{"compound": "CaAg2In intermetallic", "space_group": "Fm-3m", "system": "on the lattice of YAg2In", "method": "PBEsol", "electrical resistivity at 300 K [micro-ohm cm]": 18}
{"compound": "potassium lithium telluride KLiTe", "space_group": "P-6m2", "method": "SevenNet-0 (machine-learned potential)", "single-crystal elastic constant C44 [GPa]": 7.64, "Poisson's ratio (Hill)": 0.265, "isotropic aggregate VP [km s⁻¹]": 3.412, "shear sound speed (polycrystalline) [km s⁻¹]": 1.928, "Debye temperature derived from elastic moduli [K]": 202.1}
{"compound": "Sr4As2BrI", "space_group": "R-3m", "method": "PBEsol", "mean atomic volume [Å³/atom]": 33}
{"compound": "KICl2", "space_group": "P63/mmc", "method": "r²SCAN", "mean atomic volume [Å³/atom]": 42, "experimental value": "KICl2 (P21/c): volume 33.47 Å³/atom (diffraction)"}
{"compound": "WC-type MoN", "system": "+2.4% shear strain between [11-20] and [0001]", "method": "PET-OMat-S (machine-learned potential)", "remark": "without LO-TO splitting", "ω_max(Γ) [cm⁻¹]": 450}
{"compound": "silver mercury tin telluride Ag2HgSnTe4", "space_group": "I-42m", "method": "r2SCAN+SOC", "mean atomic volume [Å³/atom]": 34}
{"compound": "KVF2Cl2", "space_group": "P4/mmm", "method": "PBEsol+U", "magnetic moment per atom [μB per atom]": 0.3}
{"compound": "SnCdAg2SeSTe2", "space_group": "Cm", "method": "HSE06", "theoretical Eg^dir [eV]": 0.477}
{"compound": "copper silicide Cu3Si", "space_group": "P63/mmc", "method": "WC", "average DOS within approximately ±0.2 eV of the Fermi level [states/eV per atom]": 0.263}
{"compound": "ScPdIn2", "space_group": "P4/mmm", "method": "LDA", "average electron speed at the Fermi level [10⁵ m/s]": 3.952}
{"compound": "Bi4SeTe5", "space_group": "R-3m", "system": "+1.6% uniaxial strain along [1-100], other dimensions held", "method": "GFN1-xTB (tight binding)", "E(ε) − E(0) [meV atom⁻¹]": 1.933, "σ (uniaxial, tension positive) [GPa]": 1.246}
{"compound": "Zn4S2SeTe", "space_group": "Pm", "system": "-0.8% uniaxial strain along [100]", "method": "Stillinger-Weber (force field)", "E(ε) − E(0) [meV atom⁻¹]": 0.489, "σ (uniaxial, tension positive) [GPa]": -0.813}
{"compound": "WCo3Al2 intermetallic", "space_group": "P4/mmm", "system": "-0.75% biaxial strain in the (001) plane", "method": "EAM (force field)", "remark": "doubtful: it relaxed to a cell whose proportions differ from the given one's by over 8%; without LO-TO splitting", "ω_max(Γ) [cm⁻¹]": 291}
{"compound": "scandium indium aluminum nitride Sc2InAlN4", "space_group": "Pm", "system": "+1.5% biaxial strain in the (010) plane", "method": "MN15", "theoretical Eg^dir [eV]": 4.461}
{"compound": "Sc2NiSb", "space_group": "Amm2", "method": "r²SCAN", "enthalpy of formation [eV/atom]": -0.7}
{"compound": "Ta2NbPt intermetallic", "space_group": "P4/mmm", "method": "LDA+SOC", "average DOS within approximately ±0.2 eV of the Fermi level [states/eV per atom]": 0.906, "average electron speed at the Fermi level [10⁵ m/s]": 3.319}
{"compound": "GeSe2", "space_group": "Fdd2", "method": "PBEsol", "lowest zone-center optical phonon frequency (negative if imaginary) [cm⁻¹]": 15.93}
{"compound": "praseodymium copper boride PrCu2B2", "space_group": "Fmmm", "method": "SCAN+rVV10", "average DOS within approximately ±0.4 eV of the Fermi level [states/eV per atom]": 0.689, "spin polarization ratio near the Fermi energy [%]": 53.11, "maximum site-projected spin moment [Bohr magnetons]": 1.796}
{"compound": "barium tin oxide Ba3Sn2O7", "space_group": "Cmmm", "system": "+1% biaxial strain in the (001) plane", "method": "DD-RSH-CAM", "theoretical Eg [eV]": 4.7}
{"compound": "yttrium rhodium copper silicide YRhCuSi2", "space_group": "I-4m2", "system": "on the lattice of YAuCuSi2", "method": "PBEsol", "electrical resistivity at 300 K [micro-ohm cm]": 29}
{"compound": "CdMg2PbTeSSe2", "space_group": "P1", "method": "r²SCAN", "mean separation ⟨d⟩ between magnesium and its 4 closest neighbors [angstrom]": 2.620}
{"compound": "YFAt2", "space_group": "Cm", "method": "BEEF-vdW", "mean atomic volume [Å³/atom]": 33}
{"compound": "Mn3Mo intermetallic", "space_group": "Immm", "method": "SevenNet-0 (machine-learned potential)", "remark": "doubtful: it relaxed to a cell whose proportions differ from the given one's by over 8%; without LO-TO splitting", "ω_max(Γ) [cm⁻¹]": 265}
{"compound": "CuGa2AsS2", "space_group": "I-4m2", "system": "+2% uniaxial strain along [100], other dimensions held", "method": "HSE06", "lowest zone-center optical phonon frequency (negative if imaginary) [cm⁻¹]": 73.54}
{"compound": "Y2TeSe", "space_group": "R3m", "method": "HSE12s", "average DOS within approximately ±0.2 eV of the Fermi level [states/eV per atom]": 0.118}
{"compound": "ruthenium silicide RuSi", "space_group": "P21/c", "system": "on the lattice of CoSi", "method": "PBEsol", "average DOS within approximately ±0.2 eV of the Fermi level [states/eV per atom]": 0.410}
{"compound": "cubic ZrBaO3", "system": "+2% uniaxial strain along [001]", "method": "r²SCAN", "remark": "without LO-TO splitting", "ω_max(Γ) [cm⁻¹]": 499, "experimental value": "unstrained ZrBaO3 (cubic perovskite, Pm-3m): highest zone-centre phonon 516 cm⁻¹ (single crystal, infrared reflectivity with Kramers-Kronig analysis)"}
{"compound": "GeSb2Te4", "space_group": "R3m", "method": "LDA", "enthalpy of formation [eV/atom]": -0.1, "experimental value": "GeSb2Te4 (phase not stated): formation enthalpy -92 kJ/mol, or -0.136 eV/atom"}
{"compound": "bismuth oxide Bi2O3", "space_group": "R-3c", "method": "PBEsol", "theoretical Eg^dir [eV]": 2.525, "experimental value": "Bi2O3 (β, tetragonal, P-421c): band gap 2.58 eV"}
{"compound": "IrB", "space_group": "Cmcm", "method": "r²SCAN", "mean atomic volume [Å³/atom]": 10}
{"compound": "Mg3Sc2Ru intermetallic", "space_group": "P4/mmm", "method": "HSE06", "theoretical Eg [eV]": 0.0}
{"compound": "CdZnSSe", "space_group": "Pm", "method": "r²SCAN", "one-third of the trace of the high-frequency dielectric tensor": 5.923, "n∞ (orientational average)": 2.434}